compound & space group & system & theory & remark & computed VBM–CBM gap [eV] & experiment \\
\hline
CaCo$_2$N$_2$ & I4/mcm, tetragonal & - & DFT-HSE06 & - & 0.00 & - \\
Al3PAs2 & C2/m & - & MGGAC & - & 0.00 & - \\
Cu$_2$Zn$_3$ & Fdd2, orthorhombic & (100) surface plane, 4.3 Å film & HSEsol & - & 0.00 & - \\
Ga$_3$In$_3$SeTe$_5$ & Cm, monoclinic & 2D sheet, 2 layers & HSE06+D3 & - & 1.85 & - \\
AlCuNi$_6$ & C2/m, monoclinic & - & HISS & - & 0.00 & - \\
Al$_3$Zr$_2$ & - & (110) thin film, about 9 Å thick ({210} on the underlying cubic axes), with Sn for the outermost Al & DFT (LDA) & - & 0.00 & - \\
AuSbSn$_4$ & C2/c, monoclinic & (010) surface plane, 8.7 Å film & DFT-HSE06 & - & 0.00 & - \\
wolframite-type ScNbO4 & P2/c & - & HSE12s & - & 5.52 & optical gap 4.8 eV (from a fit with excitons, not a Tauc plot, at room temperature, by diffuse reflectance, on a powder) \\
BaKSb & P6$_3$/mmc, hexagonal & (11-20) surface plane, 8.9 Å film & mTASK & doubtful & 2.18 & - \\
AgGaSTe & Cc, monoclinic & (010) surface plane, 4.2 Å film & HISS & - & 3.31 & - \\
AgF$_5$Mg$_2$ & Cmcm, orthorhombic & - & DFT-PBEsol & - & 2.08 & - \\
VPdAu & C2/c & - & HISS & - & 0.00 & - \\